Calculated properties

Formula & Symmetry & Theory & Volume per atom [Å^3/atom] & experimental value \\
\hline
Hf3Ni2Si3 & Cmcm & GGA-PBEsol & 15 & volume = 15.35 Å³/atom (diffraction) \\